Crystal & Space group & Case & Functional & Remark & Result & measured \\
\hline
tetragonal MgPt$_{2}$Ni(100) & No. 139 & 5.9 Å thick & DFT (r2SCAN) & - & net magnetization 0.32 μB/atom & - \\
AlGa3P2As2 & P-1 & - & HSEsol & - & hole conductivity effective mass (directional harmonic mean) 0.235 mₑ & - \\
rhombohedral Au$_{2}$InSn(11-20) & No. 160 & 5.9 Å thick & DFT (r2SCAN) & - & workfunction 4.36 eV & - \\
Ca2IrNi4Sb3 & C222 & Ag substituting for Ni (site 3 of 3), 1 in 12 & optB86b-vdW & doubtful: it includes the strain energy of another functional's geometry & substitution energy E$_{sub}$ 0.79 eV & - \\
CaAl$_{2}$Te$_{4}$ & - & (100) film, film thickness ~12 Å, plane indexed on the ordered lattice & DFT-PBEsol & - & a 6.656 angstrom; b-axis lattice constant 7.968 angstrom; mean nearest-neighbour (NN) spacing 2.722 angstrom; vertical height h between the lowest and highest atoms 10.99 angstrom & - \\
orthorhombic KTlCdSiS$_{4}$ & No. 23 & - & hybrid DFT (HSE06) & - & volume 24.9 Å³ per atom & - \\
rhombohedral Zn$_{2}$In$_{2}$S$_{5}$ & No. 160 & sheet, 2-layer & rVV10 & - & cleavage energy E$_{cl}$ 0.79 J m⁻² & - \\
triclinic La$_{2}$Co$_{2}$BC$_{3}$ & No. 1 & - & HLE17 & doubtful: the average over energy may be far from the value at the Fermi level itself, and can even change the other way & DOS within ~0.4 eV of E$_{F}$ 0.597 states/eV per atom & - \\
columbite-type SnO$_{2}$ & - & Lu$_{\mathrm{Sn}}$ center, 1 out of 8 & DFT-PBEsol & - & computed maximum gap around the Fermi energy 1.538 eV; computed highest occupied to lowest unoccupied eigenvalue gap 0.000 eV & SnO2 (Pbcn): band gap 3.74 eV (film, optical transmission) \\
IrCu3 & R-3m & (11-20) surface, 5.2 Å film & DFT (LDA) & doubtful & DOS within ~0.2 eV of E$_{F}$ 0.837 states/eV per atom & - \\
rhombohedral ordered CoSe$_{1.75}$S$_{0.25}$ & No. 146 & - & DFT (r2SCAN) & - & DOS within ~0.4 eV of E$_{F}$ 0.737 states/eV per atom & - \\
monoclinic RhPt$_{8}$Pd$_{2}$ & No. 12 & - & r²SCAN+D3(BJ)-ATM & - & volume 15.0 Å³ per atom & - \\
tetragonal Pd$_{2}$Ni & No. 139 & neutral H$_{\mathrm{i}}$ center, calculated in a cell of 27 atoms & DFT (r2SCAN) & doubtful: the cells may be in different spin or electronic states, so their differences needn't come from the stated change & DOS within ~0.4 eV of E$_{F}$ 0.822 states/eV per atom; spin polarisation in the vicinity of the Fermi level -59.28 %; largest on-site spin moment 1.142 μB & - \\
triclinic Ga$_{6}$As$_{4}$PSb & No. 1 & - & DFT (r2SCAN) & doubtful & electron band mass 0.19 mₑ & - \\
hexagonal PdPtSn & No. 189 & Al$_{\mathrm{Sn}}$ center (next to 6 Pd and 3 Pt), 1 out of 9 & DFT (r2SCAN) & - & DOS within ~0.4 eV of E$_{F}$ 0.253 states/eV per atom & - \\
trigonal HfNb$_{3}$V$_{2}$N$_{6}$ & No. 156 & Zr$_{\mathrm{Hf}}$ center, 1 out of 4 & PET-OMAD-S (machine-learned potential) & - & substitution energy E$_{sub}$ -0.05 eV & - \\
rhombohedral GeSi$_{7}$C$_{7}$Sn & No. 160 & - & DFT (r2SCAN) & - & ΔH$_{f}$ 0.06 eV per atom & - \\
tetragonal Sc$_{4}$BBi$_{2}$(001) & No. 139 & 15.0 Å thick & DFT-PBEsol & - & specific surface energy 0.56 J m⁻² & - \\
monoclinic Ba$_{4}$Sr$_{3}$Ca$_{2}$(010) & No. 12 & 6.7 Å thick & optB88-vdW & doubtful: it includes the strain energy of another functional's geometry & specific surface energy 0.39 J m⁻² & - \\
elpasolite Rb$_{2}$NaCuF$_{6}$ & - & - & hybrid DFT (HSE06) & - & largest on-site spin moment 1.241 μB & - \\
tetragonal VPdNi$_{6}$ & No. 123 & neutral v$_{\mathrm{Pd}}$ center, calculated in a cell of 32 atoms & optPBE-vdW & - & DOS within ~0.4 eV of E$_{F}$ 1.295 states/eV per atom; spin polarisation in the vicinity of the Fermi level -14.00 %; total magnetization of the cell 3.189 μB; largest on-site spin moment 0.255 μB & - \\
monoclinic CoNi$_{4}$ & No. 12 & - & MEAM (force field) & - & volume 10.9 Å³ per atom & - \\
MgHg2SeTe2 & Cm & (010) surface, 4.5 Å film & DFT-PBEsol & - & ionization potential 5.43 eV & - \\
cubic TiCu$_{5}$ & No. 216 & neutral V$_{\mathrm{Ti}}$ center, supercell size: 24 atoms, chemical potential limit: Cu-rich & DFT (r2SCAN) & - & formation energy E$_{f}$ 2.20 eV & - \\